Calculated properties

Mn2La2O3Se2 in No. 139; WC (remark: not the ground state); electronic DOS in a window of about ±0.2 eV centered on the Fermi energy: 0.433 states/eV per atom; spin polarization near EF: -3.36 %; highest spin moment of any atom: 3.928 μB [observed: ordered moment 4.15 μB (for Mn, at 6 K, by neutron powder diffraction)]
CoYGe2 in No. 63; DFT-r2SCAN; V/N: 17.5 Å³ per atom
Hf3Zr2S4Se6, Bi substituting for Hf (next to 6 Se) in a sheet, 1 in 6; DFT-HSE06 (remark: doubtful); total magnetic moment per cell: 1 μB; highest spin moment of any atom: 0.121 μB
RbTi5Se8 in C2/m, neutral Se vacancy (site 3 of 4), 28-atom cell; DFT-r2SCAN; average displacement of first-nearest-neighbor atoms away from the defect site: 0.387 Å; maximum host-atom displacement: 0.451 Å
Al3CuRu2 in No. 123, neutral Al-on-Cu antisite defect (Al_Cu), 24-atom cell; mBEEF; electronic DOS in a window of about ±0.4 eV centered on the Fermi energy: 0.299 states/eV per atom
ZnNi8Ir2 in No. 12, Pt dopant on an Ir site (Pt_Ir), 1 in 6; DFT-r2SCAN; electronic DOS in a window of about ±0.4 eV centered on the Fermi energy: 1.471 states/eV per atom
NiPtFe4 in No. 47; DFT-PBEsol; B0: 206 GPa
hexalithium uranate (Li6UO6) in No. 166, (10-11)-oriented surface, 15.5 Å film; MACE-MPA-0 (machine-learned potential); specific surface energy: 0.49 J/m²
Zn7Ir5Sr in No. 5; DFT-HSE06; electronic DOS in a window of about ±0.4 eV centered on the Fermi energy: 0.362 states/eV per atom
HfCuTlSe3 in No. 63; B3LYP; calculated largest energy gap near the Fermi level: 1.772 eV; calculated gap between the highest occupied and lowest unoccupied levels: 1.772 eV
In2CuAuTe4 in No. 121, Hg dopant on an Au site (Hg_Au), 1 in 5; DFT-PBEsol (remark: doubtful); ΔE_sub: 0.03 eV
titanium disulfide (TiS2), nanosheet; DFT (LDA); electronic DOS in a window of about ±0.4 eV centered on the Fermi energy: 0.268 states/eV per atom
InRh2Ba in No. 166; DFT-PBEsol; elastic constant C13: 19.70 GPa; elastic constant C33: 85.59 GPa; elastic constant C44: 11.99 GPa; ν_VRH: 0.321; polycrystalline longitudinal elastic wave velocity vl: 3.730 km/s; speed of sound (shear waves, polycrystal): 1.914 km/s
molybdenum phosphide (MoP) in No. 156, Pb dopant on a Mo site (Pb_Mo), 1 in 18; DFT-PBEsol; ΔE_sub: 6.07 eV
InSrBa2(1 0 0) slab in No. 82, 14.1 Å film; rev-vdW-DF2; electronic DOS in a window of about ±0.2 eV centered on the Fermi energy: 1.360 states/eV per atom
CdK2CsF5 in No. 71; DD-r²SCANH; calculated largest energy gap near the Fermi level: 9.832 eV; calculated gap between the highest occupied and lowest unoccupied levels: 9.832 eV
CDW phase of 1T-titanium diselenide, nanosheet, 1 layer; r²SCAN+D3(BJ); E_vac − E_CBM: 5.42 eV
AlZr3O in No. 63; DFT (LDA); electronic DOS in a window of about ±0.4 eV centered on the Fermi energy: 0.644 states/eV per atom
In2Pd9Y in No. 123, neutral Pd-on-In antisite defect (Pd_In), 24-atom cell; AM05; electronic DOS in a window of about ±0.4 eV centered on the Fermi energy: 0.883 states/eV per atom
Zn2CdSeTe2(1 0 0) slab in No. 119, 8.6 Å film; DFT-HSE06; ionisation energy: 5.73 eV
VAl2O5 in No. 63; vdW-DF-cx (remark: doubtful: it includes the strain energy of another functional's geometry); E_form: -2.87 eV per atom
Sn2Y2La2O in No. 139, neutral Sn vacancy (V_Sn), 35-atom cell, from the pure elements; DFT-PBEsol; ΔEf: 3.46 eV
Hg2Zn2Se3Te in P-4m2, neutral F interstitial, 32-atom cell; DFT (LDA) (remark: doubtful); total magnetic moment per cell: 0.000 μB; highest spin moment of any atom: 0.000 μB
PtPd3Si8 in No. 12; DFT-PBEsol; mixing energy relative to PtSi2 and PdSi2 in the Pnnm structure: 0.016 meV/atom
NiRhMg2Sb2(0 1 0) slab in No. 72, 12.4 Å film; PBEsol+DMFT; largest screened d-shell local moment in the paramagnetic phase: 0.130 μB; highest instantaneous on-site magnetic moment of the d electrons: 1.086 μB; quasiparticle mass renormalization: 1.225
Cu4Sr2GeAs3 in No. 21, Ca dopant on a Sr site (Ca_Sr), 1 in 6; DFT-r2SCAN; electronic DOS in a window of about ±0.4 eV centered on the Fermi energy: 0.300 states/eV per atom
HPbOI, sheet; DFT-r2SCAN; calculated largest energy gap near the Fermi level: 3.110 eV; calculated gap between the highest occupied and lowest unoccupied levels: 3.110 eV
Cr3CAs in Cmcm, (110) surface, 5.6 Å film; DFT-PBEsol (remark: not the ground state); electronic DOS in a window of about ±0.2 eV centered on the Fermi energy: 0.765 states/eV per atom; spin polarization near EF: 43.61 %; highest spin moment of any atom: 2.049 μB
Mn2CuS4 in No. 141; DFT-r2SCAN; unit cell dimension a: 6.996 Å; c: 9.898 Å
V2Nb3N5 in No. 8; rSCAN; electronic DOS in a window of about ±0.4 eV centered on the Fermi energy: 0.185 states/eV per atom
Hf3Zr3ZnBi2 in P31m, Si substituting for Bi, 1 in 12; DFT-r2SCAN; ΔE_sub: -0.64 eV
Cu3MgBa2As4 in No. 115, neutral As vacancy (V_As) (site 3 of 3), 30-atom cell; DFT-r2SCAN; average displacement of first-nearest-neighbor atoms away from the defect site: 0.059 Å; maximum host-atom displacement: 0.334 Å